Simulation summary

1. Cs2SCl4Br2 in I4/mmm: PET-OMat-S (machine-learned potential) V/N 34.1 A^3/atom
2. NaTe in P63/mmc, at 0.5 GPa: r²SCAN (remark: doubtful: the cell's symmetry or starting geometry may have kept it from a lower structure) V/N 31.4 A^3/atom
3. Ti5MoFe6 in Immm, +3.6% uniaxial strain along [100]: EAM (force field) V/N 14.2 A^3/atom
4. stannite Cu2ZnGeS4 in I-42m: HSE06 V/N 18.8 A^3/atom
5. MgNb2O5 in Cmcm: HSE06 V/N 12.3 A^3/atom
6. Ti9O17 in P-1, +1% biaxial strain in the (010) plane: r²SCAN V/N 10.6 A^3/atom; vs experiment: unstrained Ti9O17 (P-1): volume 10.45 Å³/atom (diffraction)
7. Ba2TiNbO6 in P4/mmm: r²SCAN V/N 13.3 A^3/atom
8. InAlBAs3 in Pm, Pm order with 67% unlike pairs: r²SCAN V/N 21.3 A^3/atom
9. C8H20Cu2I2N4S4 in P-1, at 1 GPa: r2SCAN+D3(BJ) V/N 11.3 A^3/atom; vs experiment: C8H20Cu2I2N4S4 (P-1) at ambient pressure: volume 12.75 Å³/atom (296 K, diffraction)
10. β-SbO2 in C2/c: GGA-PBEsol V/N 12.8 A^3/atom; vs experiment: volume 12.66 Å³/atom (diffraction)
11. NiAg2Sn4 in C2/m: r2SCAN+rVV10 V/N 21.1 A^3/atom
12. Nb10Si6C in P-31m: PET-OMat-S (machine-learned potential) V/N 15.6 A^3/atom
13. PtRhNiAl3 in P4mm, +2.4% uniaxial strain along [110]: r²SCAN V/N 13.2 A^3/atom
14. TlVF8 in Amm2: WC V/N 13.7 A^3/atom
15. Si3NbO8 in Cmmm: LDA V/N 8.5 A^3/atom
16. orpiment (As2S3) in P21/c, +1% biaxial strain in the (010) plane: rev-vdW-DF2 V/N 23.0 A^3/atom; vs experiment: unstrained As2S3 (P21/c): volume 23.14 Å³/atom (diffraction)
17. Fe4PtPd in F-43m, +2% uniaxial strain along [001]: LDA V/N 11.9 A^3/atom
18. FeIr4Mg3 in P4/mmm: LDA V/N 13.8 A^3/atom
19. Sc5SiSe4S in C2/m, -3% biaxial strain in the (001) plane: r²SCAN V/N 20.7 A^3/atom
20. Mo3S4Se2 in Cm, +1.5% biaxial strain in the (001) plane: PET-OMat-S+D3(BJ) (machine-learned potential) V/N 18.4 A^3/atom
21. ordered Sr2Si0.5Ge0.5O4 in Cmmm: r²SCAN V/N 12.5 A^3/atom
22. Hg8SeTe7 in Pmm2, +1.2% biaxial strain in the (001) plane: r²SCAN V/N 35.0 A^3/atom
23. C4H10Cl2N10Zn in C2/c, at 4 GPa: r2SCAN+rVV10 V/N 9.1 A^3/atom; vs experiment: C4H10Cl2N10Zn (C2/c) at ambient pressure: volume 11.06 Å³/atom (120 K, diffraction)
24. In2TiF6 in P-3m1, +1.6% uniaxial strain along [1-100]: PET-MAD-S 1.6 (machine-learned potential) V/N 16.0 A^3/atom
25. ZrAgAl in P-62m: r²SCAN V/N 18.7 A^3/atom
26. tetradymite-type Sb2SeTe2, -1% biaxial strain in the (11-20) plane: vdW-DF-cx V/N 30.5 A^3/atom; vs experiment: unstrained Sb2SeTe2 (R-3m): volume 30.32 Å³/atom (302 K, diffraction)
27. Pt2CuAl in Pmmm: SevenNet-0 (machine-learned potential) V/N 14.1 A^3/atom
28. TlCu3Se2 in C2/m: r²SCAN V/N 19.7 A^3/atom
29. Pu4LuCo3 in I4/mcm: BEEF-vdW (remark: doubtful) V/N 21.2 A^3/atom
30. Cr2MoVN4 in P-6m2, -0.75% biaxial strain in the (0001) plane: vdW-DF2 V/N 9.3 A^3/atom
31. Ba4Sn3Ge9 in Cm, -0.8% uniaxial strain along [001]: r²SCAN V/N 26.6 A^3/atom
32. CsInMo2O8 in P-3m1, -2.4% uniaxial strain along [11-20]: HSE06 V/N 20.6 A^3/atom